r2SCAN+rVV10 run on Ba2RuO3 (space group Immm) finished: largest atomic moment = 0.96 μB, magnetisation = 0.00 T, lead of parallel spins over the best other order = -30 meV per magnetic atom
r2SCAN+rVV10 run on Ba2Zr3S8 (space group C2/m), (001) surface plane finished: surface energy = 0.5 J/m²
r2SCAN+rVV10 run on Au(SO3)Br (space group P-1) finished: volume = 18 Å³ per atom
RPBE run on Ca2Pd2Cd (space group Immm), (001) surface finished: adsorption energy of N by RPBE = 0.83 eV
r²SCAN run on LaPdSn (space group P-62m) finished: bulk modulus = 88 GPa
HSE06 with spin-orbit coupling where it matters, at 300 K run on Ag2HgSiSe4 (space group I-42m) finished: density-of-states mass of the holes in HSE06 = 2.21 mₑ
G₀W₀@r2SCAN, before the exciton run on La3YO6 (space group R-3) finished: theoretical band gap by G0W0, before the exciton = 6.13 eV
a Pourbaix diagram (r2SCAN+rVV10, with tabulated energies of ions and oxides) run on SrZrGeO5 (space group C2/c), pH: 7 finished: driving force to decompose in water at pH 7 and 1.23 V = 0.13 eV per atom, share of its atoms other than O and H that dissolve or leave as gas at pH 7 and 1.23 V = 33 %, volume of the solids with oxygen that it turns into at pH 7 and 1.23 V, over its own = 0.6
r2SCAN+rVV10 run on CuSbSe (space group Pnma), (011) surface finished: work function = 4.9 eV
r²SCAN run on Fe13Co3 (space group Pm-3m) finished: formation energy = -0.1 eV per atom
optB86b-vdW run on Sc2SBr2 (space group R-3m) finished: density = 4.15 g/cm³, energy above competing phases = -43 meV/atom, states at Fermi level = 0.40 per eV per atom
PBEsol run on Ca3Au3In (space group Pnma), (301) surface finished: work function = 3.2 eV
r²SCAN run on Mn3Fe2 (space group R-3m), (01-15) surface plane finished: surface energy = 1.6 J/m²
HSE06, as a correction to r2SCAN+rVV10 run on Cu2GaAlSe4 (space group I-4), (101) surface plane finished: ionisation energy by HSE06 = 5.75 eV, electron affinity by HSE06 at the most stable face = 3.77 eV
the study of doping limits (r2SCAN+rVV10, against HSE06's band edges) run on KIn5S8 (space group C2/m) finished: n-type doping limit below the conduction-band bottom = 0.20 eV, p-type doping limit above the valence-band top = 0.63 eV
r²SCAN run on Mn2Pd7Sn3 (space group P-3m1), (0001) surface finished: surface energy = 1.3 J/m²
r²SCAN run on TiRh4Be3 (space group P4/mmm) finished: formation energy = -0.8 eV per atom
r²SCAN run on Zr5Zn39 (space group C2/m) finished: energy of the cheapest swap of two unlike atoms = 2.07 eV
RPBE run on AlTi4N3 (space group P63/mmc), (10-10) surface finished: adsorption energy of Cl by RPBE = -1.818 eV
r²SCAN run on ordered In0.5Ga0.5Bi (space group I-42d), (110) surface plane finished: surface energy = 0.4 J/m²
HSE06 run on In3AsP2 (space group Cc) finished: magnetic moment = 0.0 μB per atom
r²SCAN run on HfAg (space group P4/nmm) finished: shear modulus = 54 GPa, Young's modulus = 143 GPa
r²SCAN run on LaMgNi2Si2 (space group P-3m1) finished: volume = 17 Å³ per atom
r2SCAN+rVV10 run on spinel CoCr2O4 (space group Fd-3m) finished: shear modulus = 81 GPa, Young's modulus = 216 GPa